formula; symmetry; system; method; remark; net spin moment [Bohr magnetons per atom]; experiment
InFe; Pm-3m, No. 221; -; WC+SOC; -; 1.1; -
Pt2TiSe4Te2; P-3m1, No. 164; +2% uniaxial deformation along [11-20]; r2SCAN+D3(BJ); -; 0.0; -
WCr3Sb8; P422, No. 89; -3.6% biaxial (110) strain at constant perpendicular cell length; r2SCAN meta-GGA; -; 0.6; -
Ni2CoCr; P4/mmm, No. 123; -; DFT (PBEsol); doubtful; 0.3; -
InCe3N; Pm-3m, No. 221; -; DFT (PBEsol); -; 0.4; -
BaCrNiAs2; I-4m2; -; DFT (PBEsol); -; 0.4; -
NiW; P4/mmm, No. 123; same cell size and shape as WIr; LAK; -; 0.4; -
AuPtRuV; Pmmm, No. 47; biaxial ε∥ = +3%, (100) plane; DFT (PBEsol); -; 0.1; -
RhO2F6; P-1, No. 2; at 8 gigapascals; HSE06+D3(BJ); -; 0.1; -
B2 VFe; -; -3% biaxial (001) strain at constant perpendicular cell length; r2SCAN meta-GGA; doubtful; 0.4; unstrained VFe (Pm-3m): net moment 0.41 μB/atom (roughly)
Cu10PtCo; C2/m, No. 12; at 1.5 gigapascals; DFT-LDA; -; 0.1; -
Al6NiFe2Mn3; Cmmm, No. 65; -; r2SCAN meta-GGA; doubtful; 0.6; -
VZr2C2N; I4/mmm, No. 139; same cell size and shape as Zr2TaC2N; r2SCAN meta-GGA; -; 0.2; -
LiMn3S4F2; P-3m1; -; r2SCAN+rVV10; -; 1.2; -
L12 GaFe3; -; biaxial ε∥ = +2%, (001) plane; HSE03; -; 2.1; -
CrRb2F5; P4/mmm, No. 123; biaxial ε∥ = +1.5%, (001) plane; r2SCAN meta-GGA; -; 0.0; -